First-principles data

At the PBE level, monoclinic W2CO (Cc) (P = 4 GPa) shows a density of states within about 0.4 eV of the Fermi level of 0.410 states/eV per atom.
At the HSE06@PBE level, CaSO4 (F-43m) (+1% uniaxial strain along [001], other dimensions held) shows a calculated smallest direct gap of 6.659 eV.
At the r²SCAN level, tetragonal MgBaAsF (P4/nmm) shows a density of 4.584 g/cm³, a mean distance to the nearest neighbour of 2.664 Å, a lattice constant a of 4.393 Å and a mean distance from the Mg site to its 8 nearest neighbours of 2.892 Å. In experiments on it, a = 4.386, c = 9.592 Å (LaOAgS-type (1111) tetragonal, 293 K, powder XRD).
According to MACE-MPA-0 (machine-learned potential), GeSn2N4 (P21/m) (+1.8% shear strain between [100] and [010]) has a lowest optical phonon at the zone centre (negative if imaginary) of 67.29 cm⁻¹.
At the LDA level, trigonal ordered K1.5Na0.5CrO4 (P-3m1) (remark: doubtful) shows a mean electron mass of 4.71 m_e.
According to r2SCAN+rVV10, monoclinic MnBr2 (C2/m) ((001) in-plane biaxial strain of +0.8%) has a longest distance from Br to its first shell of neighbours of 2.693 Å and a strain normal to the (001) plane of -0.561 %.
According to PBEsol, trigonal InAsAl2P4 (P3m1) (remark: doubtful) has a density of states within about 0.2 eV of the Fermi level of 0.149 states/eV per atom.
At the MACE-MPA-0 (machine-learned potential) level, trigonal Ti3Sr2BaO9 (P-3m1) shows a shear modulus (Hill average) of 106.6 GPa, a Young's modulus (Hill average) of 265.5 GPa, an elastic constant C11 of 321.6 GPa, an elastic constant C12 of 103.8 GPa, an elastic constant C13 of 97.33 GPa and an elastic constant C33 of 324.1 GPa.
At the GFN1-xTB (tight binding) level, monoclinic SnSi5C6 (Cm) (-0.75% uniaxial strain parallel to [001]) shows a volume of 11.5 Å³/atom.
At the PBE level, monoclinic In2GaBP4 (Pm) (shear strain of +4.5% between the [010] and [001] directions) shows an energy relative to the unstrained cell of 4.182 meV/atom and a shear stress of 1.419 GPa.
According to PBEsol, Sn3Si (P-4m2) has an energy of formation of 0.10 eV/atom.
At the CHGNet 0.3.0 (machine-learned potential) level, t-HfO2 shows a volume of 11.3 Å³/atom. Experiment gives HfO2 (P21/c) a volume of 11.53 Å³/atom (diffraction).
At the r2SCAN+D3(BJ) level, rhombohedral ordered Hf0.5Zr0.25Ti0.25O2 (R3m) shows a hole mass (harmonic mean over directions) of 0.745 m_e.
According to PBEsol, Hf2V3N5 (I4/mmm) (on the lattice of Hf2Zr3N5) has a mean distance to the nearest neighbour of 2.137 Å and a mean distance from the V site to its 6 nearest neighbours of 2.265 Å.
According to PBEsol, HfSnO4 (R-3m) has a volume of 10.8 Å³/atom.
According to PBEsol, ZrNiSi2 (Pmn21) has a lattice constant a of 3.845 Å, a lattice constant b of 5.638 Å, a lattice constant c of 5.180 Å, a density of 6.095 g/cm³, a mean distance to the nearest neighbour of 2.441 Å and a shortest distance from Ni to its first shell of neighbours of 2.342 Å.